{"compound": "In2Ga4Se3Te2S", "system": "sheet", "method": "WC", "remark": "doubtful", "E_vac − E_VBM [eV]": 5.4}
{"compound": "SnNiAg2", "system": "(100) film, about 9 Å thick (on the ordered crystal's own axes), with Cu for the outermost Ni", "method": "PBEsol", "mean NN distance [Å]": 2.758, "vertical height h between the lowest and highest atoms [Å]": 7.141, "substituent–host nearest-neighbor distance in the film [Å]": 2.720}
{"compound": "BiGaRu2(001)", "space_group": "P21, monoclinic", "system": "5.1 Å film", "method": "PBE", "work function [eV]": 3.8}
{"compound": "Mg2Br3I", "space_group": "P3m1, trigonal", "system": "substitutional S impurity at the I site (S_I), 25% S", "method": "r2SCAN", "remark": "doubtful: the moment doesn't fit the electron count, so bands are partly filled on this k-mesh", "M_tot per cell [μ_B]": 0.778, "maximum atom-resolved spin moment [μ_B]": 0.248}
{"compound": "BiSn2Cu3", "space_group": "P-3m1, trigonal", "system": "substitutional As impurity at the Sn site (As_Sn) (site 1 of 2), 8.33% As", "method": "PBEsol", "electronic density of states near the Fermi level (within about 0.4 eV) [states/eV per atom]": 0.403}
{"compound": "PtSe2", "system": "neutral Se-site vacancy (V_Se) in a sheet, 36-atom cell, Pt-rich", "method": "PBE", "ΔE_f [eV]": 1.3}
{"compound": "Mg6S4SeTe", "space_group": "P3m1, trigonal", "system": "substitutional Cl impurity at the S site (Cl_S) (site 2 of 4), 1 in 16", "method": "PBEsol", "remark": "doubtful: the moment doesn't fit the electron count, so bands are partly filled on this k-mesh", "M_tot per cell [μ_B]": 0.556, "maximum atom-resolved spin moment [μ_B]": 0.015}
{"compound": "Sn3HfO8", "space_group": "Pmmm, orthorhombic", "system": "neutral Sn-site vacancy (V_Sn) (site 3 of 3), 24-atom cell", "method": "SCAN", "M_tot per cell [μ_B]": 4.001, "maximum atom-resolved spin moment [μ_B]": 0.525}
{"compound": "rock-salt AlAs", "space_group": "Fm-3m", "system": "(001) surface, 10.6 Å film", "method": "PBE", "work function [eV]": 4.7}
{"compound": "NbYBa2O6(110)", "space_group": "Fm-3m, cubic", "system": "8.9 Å film", "method": "MACE-MPA-0 (machine-learned potential)", "surface energy [J m-2]": 1.2}
{"compound": "ScLaO3", "space_group": "R-3c, rhombohedral", "experiment": "ScLaO3 (Pnma): band gap = 6.0 eV (onset of optical conductivity)", "method": "r²SCAN0", "theoretical band gap [eV]": 7.0}
{"compound": "Cd2SeTe(11-20)", "space_group": "P3m1, trigonal", "system": "8.9 Å film", "method": "PBEsol", "E_vac − E_VBM [eV]": 5.6}
{"compound": "antiperovskite SnSr3O", "method": "PBE+D3(BJ)", "bulk modulus [GPa]": 49}
{"compound": "TiV2C3", "space_group": "Immm", "method": "PBEsol", "electronic density of states near the Fermi level (within about 0.4 eV) [states/eV per atom]": 0.433, "direction-averaged ω_p [eV]": 5.032, "ρ × λ (directional average) [10⁻¹⁶ Ω m²]": 9.141, "TiC–VC mixing energy (Fm-3m endmembers as reference) [meV per atom]": -1.877}
{"compound": "Ti2SiGe", "system": "(010) film, about 7 Å thick (on the ordered crystal's own axes)", "method": "PBEsol", "theoretical band gap [eV]": 0.0}
{"compound": "BiSb", "space_group": "R3m", "system": "(11-20) surface, 8.8 Å film", "method": "PET-MAD-S 1.6+D3(BJ) (machine-learned potential)", "surface energy [J m-2]": 0.5}
{"compound": "MoSi2C3", "space_group": "P3m1", "system": "In substituting for Si (site 4 of 4), 6.25% In", "method": "r2SCAN", "electronic density of states near the Fermi level (within about 0.4 eV) [states/eV per atom]": 0.297}
{"compound": "ZrSiC2", "space_group": "R3m, rhombohedral", "system": "substitutional Ga impurity at the Si site (Ga_Si), 1 in 7", "method": "r2SCAN", "theoretical largest eigenvalue gap in the neighborhood of the Fermi level [eV]": 1.334, "theoretical occupied-unoccupied gap [eV]": 0.000}
{"compound": "NiMnTe2", "space_group": "R-3m, rhombohedral", "method": "PBEsol", "electronic density of states near the Fermi level (within about 0.2 eV) [states/eV per atom]": 0.527, "average v_F [10⁵ m/s]": 4.511, "spin polarization P close to the Fermi level [%]": 19.45, "maximum atom-resolved spin moment [μ_B]": 3.777}
{"compound": "SnZrS2TeSe", "system": "sheet", "method": "revPBE", "alloy formation energy referenced to the corresponding ZrSnS2Se2 and ZrSnS2Te2 sheets [meV per atom]": 0.841}
{"compound": "Al3InAs4(010)", "space_group": "Cm, monoclinic", "system": "6.1 Å film", "method": "PBEsol", "electron affinity [eV]": 4.5}
{"compound": "SnGeCr2Te6", "system": "sheet", "method": "revTPSS", "remark": "doubtful", "E_vac − E_VBM [eV]": 4.9}
{"compound": "4H-ZnSe(10-10)", "system": "3.5 Å film", "experiment": "bulk ZnSe (cubic, F-43m): band gap = 2.8 eV", "method": "HSE06@PBE", "theoretical band gap [eV]": 3.2}
{"compound": "Nb2Ta2C3", "space_group": "R3m, rhombohedral", "system": "neutral Ta-site vacancy (V_Ta) (3-fold site), 28-atom cell", "method": "PBEsol", "electronic density of states near the Fermi level (within about 0.4 eV) [states/eV per atom]": 0.463}
{"compound": "Si4Ge3C", "space_group": "P-43m, cubic", "system": "substitutional P impurity at the Ge site (P_Ge), 1 in 12", "method": "PBE", "remark": "doubtful: it includes the strain energy of another functional's geometry", "substitutional energy [eV]": -0.4}
{"compound": "TiZrBa2O6", "space_group": "Fm-3m, cubic", "system": "substitutional Hf impurity at the Zr site (Hf_Zr), 1 in 4", "method": "r2SCAN", "remark": "doubtful", "substitutional energy [eV]": -0.5}
{"compound": "GaScN2", "space_group": "Imma, orthorhombic", "system": "neutral N-site vacancy (V_N) (next to 3 Ga and 3 Sc), 32-atom cell", "method": "r2SCAN", "average displacement of first-nearest-neighbor atoms away from the defect site [Å]": -0.005, "maximum host-atom displacement Δr_max [Å]": 0.296}
{"compound": "face-centered cubic Co", "system": "substitutional Ru dopant (Ru_Co), 12.5% Ru", "method": "LDA", "electronic density of states near the Fermi level (within about 0.4 eV) [states/eV per atom]": 1.527, "spin polarization P close to the Fermi level [%]": -11.95, "M_tot per cell [μ_B]": 8.875, "maximum atom-resolved spin moment [μ_B]": 1.629}
{"compound": "fluorite-type CoSi2", "space_group": "Fm-3m", "system": "(110) surface, 7.5 Å film", "method": "MACE-MPA-0 (machine-learned potential)", "surface energy [J m-2]": 1.6}
{"compound": "AlMoB MAB phase", "experiment": "volume = 11.61 Å³/atom (diffraction)", "method": "LDA", "average volume per atom [Å3/atom]": 11}
{"compound": "ZnSiN2(11-20)", "space_group": "P3m1, trigonal", "system": "9.1 Å film", "method": "PBEsol", "mean NN distance [Å]": 1.764, "geometric slab thickness excluding atomic radii [Å]": 8.275, "shortest interatomic distance [Å]": 1.639}
{"compound": "PtRu2(010)", "space_group": "Immm, orthorhombic", "system": "3.8 Å film", "method": "LDA+SOC", "theoretical band gap [eV]": 0.0}